DFT results

According to HSE12s, TiRh2Al5 (P2/m) has a cell volume per atom of 14.5 Å³ per atom.

At the DFT (r2SCAN) level, the Pt-Ni-Ag compound Pt2NiAg3 (C2/m) shows a density of states N(E) averaged over approximately E_F ± 0.2 eV of 0.564 states/eV per atom, a modulus of rigidity (Hill average) of 52.17 GPa, a Young's modulus (Voigt–Reuss–Hill average) of 142.0 GPa, a VRH Poisson's ratio of 0.361, a polycrystalline P-wave velocity of 4.138 km/s and a transverse acoustic velocity v_T in polycrystalline form of 1.931 km/s.

At the DFT (r2SCAN) level, the niobium oxide Nb12O29 (C2/m) (under biaxial strain of -0.8% in the (100) plane) shows a density of states N(E) averaged over approximately E_F ± 0.4 eV of 0.177 states/eV per atom, a total energy per atom referenced to zero strain of 1.619 meV/atom and an average in-plane stress (tensile positive) of -2.312 GPa.

According to DFT (PBEsol), the zirconium gallium silicide Zr4GaSi (I422) (1.5 GPa) has a density of states N(E) averaged over approximately E_F ± 0.2 eV of 0.742 states/eV per atom.

According to BLYP, In2Sc6CN (P4/mmm) has a theoretical band gap of 0.00 eV.

At the DFT (PBEsol) level, the strontium scandium ruthenium oxide Sr2ScRuO6 (P4/mmm) (P4/mmm ordering, 33% unlike pairs) shows a cell volume per atom of 12.6 Å³ per atom.

At the DFT (r2SCAN) level, ZnSiPAs (Cc) shows a transverse acoustic velocity v_T in polycrystalline form of 3.642 km/s and a Debye temperature Θ_D from the average sound velocity of 442.0 K.

At the HSEsol level, SiGe4C3 (I-42m) shows a theoretical band gap of 1.00 eV.

At the r²SCAN+D3(BJ) level, C2N2Se3 (Pnma) shows a theoretical band gap of 2.15 eV.

At the MACE-MPA-0+D3(BJ) (machine-learned potential) level, CdGe2O5 (P-1) shows a ΔH_f of -1.74 eV/atom.

At the PET-MAD-S 1.6 (machine-learned potential) level, the Cu-Zn compound Cu4Zn5 (I4/mmm) (remark: doubtful: it relaxed to a cell whose proportions differ from the given one's by over 8%) shows a lowest optical-branch frequency at the BZ center (negative for an imaginary mode) of 118.2 cm⁻¹.

At the DFT (LDA) level, Ga5P2AsSb2 (I-4m2) shows a theoretical band gap of 0.22 eV.

According to DFT (PBEsol), Hf3GeN (Cmcm) has a ΔH_f of -1.26 eV/atom.

At the DFT (PBEsol) level, the zirconium aluminum boride Zr5Al2B3 (R-3m) (keeping the Zr5Al2C3 lattice) shows a density of states N(E) averaged over approximately E_F ± 0.2 eV of 0.809 states/eV per atom.

According to DFT (r2SCAN), the aluminum indium arsenide AlIn5As6 (P31m) has a theoretical smallest valence-to-conduction band gap at the same k-point of 0.493 eV.

According to hybrid DFT (HSE06), Co3GeTe4 (I-42m) (nonmagnetic calculation) (remark: doubtful: it relaxed to a cell whose proportions differ from the given one's by over 8%) has a theoretical band gap of 0.00 eV.

At the PET-OMat-S (machine-learned potential) level, the W-Ru-Co compound W2Ru7Co (P3m1) (under +4.5% shear between [1-100] and [0001]) shows a total energy per atom referenced to zero strain of 10.32 meV/atom and a shear stress of 5.189 GPa.

According to BEEF-vdW, NiGe (P213) has a ΔH_f of -0.14 eV/atom.

According to DFT (PBEsol), Y5CN4 (I4/m) has a density of states N(E) averaged over approximately E_F ± 0.2 eV of 0.352 states/eV per atom.

At the SevenNet-0 (machine-learned potential) level, NbCrMo4 (Cmmm) shows a modulus of rigidity (Hill average) of 33.21 GPa, a Young's modulus (Voigt–Reuss–Hill average) of 94.65 GPa, a VRH Poisson's ratio of 0.425, a polycrystalline P-wave velocity of 5.230 km/s, a transverse acoustic velocity v_T in polycrystalline form of 1.891 km/s and a Debye temperature Θ_D from the average sound velocity of 255.1 K.

According to DFT (PBEsol), NaHg (Cmcm) (at 3 GPa) has an a-axis lattice constant of 6.411 angstrom, a unit-cell parameter b of 10.79 angstrom, a lattice parameter c of 5.046 angstrom, a density of 8.506 g/cc, a ⟨d_NN⟩ of 3.085 angstrom and a minimum distance from Na to its nearest neighbors of 3.088 angstrom. Experiment gives NaHg (Cmcm) a = 7.19, b = 10.79, c = 5.21 Å (diffraction, on the paper's own axes).

According to WC, the Y-Pd-Ga compound YPdGa (P-62m) (remark: doubtful) has a density of states N(E) averaged over approximately E_F ± 0.2 eV of 0.672 states/eV per atom.

At the DFT (PBEsol) level, Al4NAs3 (Amm2) shows a cell volume per atom of 19.1 Å³ per atom.

According to PET-OMAD-S (machine-learned potential), the palladium germanide PdGe (F-43m) has a cell volume per atom of 21.3 Å³ per atom. Experimentally, PdGe (Pnma) has a volume of 15.75 Å³/atom (diffraction).